Calculated properties

BaGeAs, (11-20) film, about 9 Å thick | DFT-HSE06 | calculated electronic band gap: 0.00 eV
KAsF6 (C2/m), (001) surface, 12.6 Å film | HSE12 | calculated electronic band gap: 9.04 eV
Hf2AlGa5 (Cmmm) | DFT-HSE06 | calculated electronic band gap: 0.00 eV
Ta3Nb4Co6(10-11) surface (R-3m), 8.4 Å thick | DFT-HSE06 | calculated electronic band gap: 0.00 eV
BaYAgSe3(110) surface (Cmcm), 12.1 Å thick | HSE12s | calculated electronic band gap: 2.42 eV
MgCd2CuO4 (Cmmm) | SCAN0 | calculated electronic band gap: 2.72 eV
LaBiO2Te (I4mm), (100) surface, 6.1 Å film | DFT-HSE06 | calculated electronic band gap: 0.71 eV
ilmenite-type ZnSnO3 (R-3), (0001) surface, 14.0 Å film | DFT-PBEsol | calculated electronic band gap: 1.80 eV; vs experiment: bulk ZnSnO3 (R-3): band gap = 3.7 eV (powder, optical absorption)
GaAl3SbPAs2 (Amm2) | DFT-r2SCAN | calculated electronic band gap: 1.02 eV
Ta4VGe3(101) surface (I4/mcm), 11.1 Å thick | DFT-HSE06 | calculated electronic band gap: 0.00 eV
CaAu5Al (I-4m2) | DFT-HSE06 | calculated electronic band gap: 0.00 eV
Fe5PtPd4(101) surface (P4/mmm), 10.6 Å thick | HISS | calculated electronic band gap: 0.00 eV